According to WC, tetragonal PrScAgZn (No. 99) has a density of states N(E) averaged over approximately EF ± 0.2 eV of 3.052 states/eV per atom, a spin polarisation in the vicinity of the Fermi level of 74.88 % and a maximum atom-resolved spin moment of 2.252 μB.
When InP (P63mc) is measured, a = 4.142, c = 6.801 Å (nanostructure, X-ray diffraction). When InP (zincblende, F-43m) is measured, the density is 4.78 g/cm³. At the PBE level, wurtzite InP (P63mc) shows a unit cell dimension a of 4.208 Å, a cell length c of 6.903 Å, a crystallographic density Dx of 4.573 g cm⁻³ and an avg. NN distance rNN of 2.579 Å.
According to LDA, a sheet of NiPS3 (+1.5% biaxial strain in its plane) (remark: doubtful; without LO-TO splitting) has a highest optical phonon frequency at Γ of 519 cm-1.
At the SCAN level, a sheet of Hf2TiS3Se3 (+1% biaxial strain in its plane) shows an ionization energy of 6.1 eV.